| Compound | Space group | System | Theory | Remark | Result | experimental value |
|---|---|---|---|---|---|---|
| Ba₂SnTiO₆ | P4/mmm | +1% strain applied along the [100] axis | GGA-PBE | - | V/N 14.0 A^3/atom | - |
| Zr₂CO | R3̄m | - | GGA-PBE | - | V/N 12.7 A^3/atom | - |
| Hf₅NbCN₅ | P3m1 | external pressure of 4 GPa | GGA-PBE | - | V/N 11.5 A^3/atom | - |
| wurtzite InN | P63mc | - | HSE | - | theoretical band gap Eg 0.69 eV | band gap 0.7 eV (approximate) |
| SnGe₅Si₂ | P3m1 | -0.5% strain applied along the [0001] axis | PET-OMat-S (machine-learned potential) | - | V/N 24.3 A^3/atom | - |
| NaBa₆Sc | P6̄m2 | - | GGA-PBE | - | near-Fermi-level density of states (DOS, window half-width ≈ 0.2 eV) 1.970 states/eV per atom | - |
| InGaSe₂ | P6̄m2 | - | PBE+D3(BJ) | - | bulk modulus K 29 GPa | - |
| manganese disilicide | I4/mcm | - | r²SCAN | - | ΔHf -0.04 eV atom⁻¹ | - |
| Na₃CdNi₂F₉ | P4/mmm | - | r²SCAN | - | largest local spin magnetic moment μ_spin 1.770 μ_B | - |
| CuPt-ordered InGaP₂ | R3m | +0.5% strain applied along the [0001] axis | PW91 | - | conduction-band effective mass 0.06 m_0 | InGaP2 (partially ordered, R3m): electron mass 0.08 m_e (film, from linear shift of interface free-electron to acceptor line in GaAs/InGaP2 heterostructure, magneto-photoluminescence) |
| elemental magnesium | Im3̄m | - | revPBE | - | near-Fermi-level density of states (DOS, window half-width ≈ 0.2 eV) 0.422 states/eV per atom | - |
| Al2SeS | - | sheet | HSE | - | E_vac − E_CBM 3.76 eV | - |
| Ge2SSe | P4/mmm | - | optB88-vdW | doubtful: the gap is so narrow that the bands may be crossed or inverted | theoretical direct band gap 0.032 eV | Ge2SSe (alloy, Pnma): smallest direct gap 1.38 eV (polarised absorption and photoreflectance) |
| CdI2-type rhodium ditelluride | - | (0001)-plane biaxial strain: -2.4% | PET-MAD-S 1.6 (machine-learned potential) | - | lowest zone-centre optic mode frequency (negative when imaginary) 110.5 1/cm | - |
| PdPtS₂ | P3̄m1 | - | SevenNet-0 (machine-learned potential) | - | lowest zone-centre optic mode frequency (negative when imaginary) -80.65 1/cm | - |
| Sr₂TiMnO₆ | P4/mmm | +1.5% shear, axes [110] and [001] | PET-OMat-S (machine-learned potential) | not the ground state | strain energy Es 0.891 meV atom⁻¹; shear stress τ 1.583 GPa | - |
| hexagonal diamond elemental silicon | P6₃/mmc | - | GGA-PBEsol | - | V/N 20.0 A^3/atom | Si (Fd-3m): volume 20.02 Å³/atom (298 K, diffraction) |
| TiNbAl₆ | P4/mmm | - | PET-MAD-S 1.6 (machine-learned potential) | - | G_Hill 92.76 GPa; VRH Young's modulus 217.1 GPa; c11 199.9 GPa; c12 88.32 GPa; c13 46.57 GPa; c33 226.2 GPa | - |
| BiTeF | P6₃mc | - | PBEsol+D3(BJ) | - | c13 28.37 GPa; c33 56.43 GPa; c44 2.74 GPa; Poisson's ratio (Hill) 0.395 | - |
| Sn₂CGe | P4̄m2 | - | PET-OMAD-S (machine-learned potential) | - | c44 40.72 GPa | - |
| NbMo3As4 | Pm | - | PW91 | doubtful: it includes the strain energy of another functional's geometry | ΔHf -0.24 eV atom⁻¹ | - |
| aluminium oxide | R3̄ | (0001)-plane biaxial strain: -3% | mBJ | - | conduction-band effective mass 0.44 m_0 | - |
| W₇Ta | P4̄m2 | - | r²SCAN | doubtful: it includes the strain energy of another functional's geometry | ΔHf 0.08 eV atom⁻¹ | - |
| CdTiSi₂O₇ | C2 | - | GGA-PBE | - | ΔHf -2.55 eV atom⁻¹ | - |